Simulation summary

NbSiC2 (space group R3m) was studied in GGA-PBE, where its volume equals 12 Å³/atom.

chalcopyrite AgGaS2 was studied in GGA-PBE, where its volume equals 22 Å³/atom. Experiment gives AgGaS2 (I-42d) a volume of 21.30 Å³/atom (diffraction).

Within r²SCAN+D3(BJ), Mo3ReS8 (space group P-6m2) (-2.4% biaxial strain in the (0001) plane) is found to have a volume of 17 Å³/atom.

3R-CaGe2 (space group R-3m) was studied in GGA-PBEsol, where its volume equals 24 Å³/atom.

FeNi2 (space group I4/mmm) was studied in PET-OMat-S (machine-learned potential), where its volume equals 11 Å³/atom.

Within GGA-PBE, monoclinic In2B3N3P2 (space group Cm) (P = 5 GPa) is found to have a volume of 11 Å³/atom.

rock-salt GeC was studied in r²SCAN+D3(BJ), where its volume equals 10 Å³/atom.

Within r²SCAN, hexagonal NbMoN2 (space group P-6m2) (under biaxial strain of +2% in the (0001) plane) is found to have a volume of 11 Å³/atom.

trigonal In2Ga2SSe3 (space group P3m1) (under biaxial strain of +1.2% in the (0001) plane) was studied in PBE+D3(BJ), where its volume equals 27 Å³/atom.

Within r²SCAN, rhombohedral NiAl (space group R-3m) (initial structure: C2/m) is found to have a volume of 12 Å³/atom. Experimentally, NiAl (Pm-3m) has a volume of 11.96 Å³/atom (diffraction).

Within GGA-PBEsol, monoclinic Nb3WO8 (space group C2/m) is found to have a volume of 11 Å³/atom.

Within PBE+D3(BJ), tetragonal Li4SrTe2Br2 (space group P4/mmm) is found to have a volume of 28 Å³/atom.

Within GGA-PBEsol, tetragonal NaBiTi2O6 (space group P4/mmm) is found to have a volume of 12 Å³/atom.

Within GGA-PBEsol, tetragonal MnTe (space group I-4m2) (P = 3 GPa) is found to have a volume of 27 Å³/atom. In the lab, MnTe (P63/mmc) at ambient pressure shows a volume of 24.89 Å³/atom (diffraction).

orthorhombic AlB3N3Sb (space group Pmm2) was studied in revPBE+D3(BJ), where its volume equals 17 Å³/atom.

Within GGA-PBE, Mg2Sn2HfO8 (space group C2/m) is found to have a volume of 13 Å³/atom.

Ti2Fe4SnC (space group P4/mmm) was studied in GGA-PBE, where its volume equals 12 Å³/atom.

MnPtAs (space group F-43m) (no spin) was studied in GGA-PBEsol, where its volume equals 16 Å³/atom.

Within r²SCAN+rVV10, B2AsSb (space group P3m1) (-2.4% biaxial strain in the (0001) plane) is found to have a volume of 15 Å³/atom.

Li8ZrO6 (space group R-3) was studied in MACE-MPA-0 (machine-learned potential), where its volume equals 9 Å³/atom.

Within PET-OMAD-S (machine-learned potential), LiSbTe2 (space group R-3m) is found to have a volume of 27 Å³/atom.

Within GFN1-xTB (tight binding), wurtzite InN (space group P63mc) (-1.5% biaxial strain in the (0001) plane) is found to have a volume of 17 Å³/atom. In the lab, unstrained InN (P63mc) shows a volume of 15.39 Å³/atom (diffraction).

cubic Sr2GaTaO6 (space group Fm-3m) (under biaxial strain of +1% in the (110) plane) was studied in PET-OMat-S (machine-learned potential), where its volume equals 13 Å³/atom. As measured, unstrained Sr2GaTaO6 (I4/m) has a volume of 12.27 Å³/atom (298 K, diffraction).

tetragonal MnNiO2 (space group P4/mmm) was studied in MACE-MPA-0 (machine-learned potential), where its volume equals 11 Å³/atom.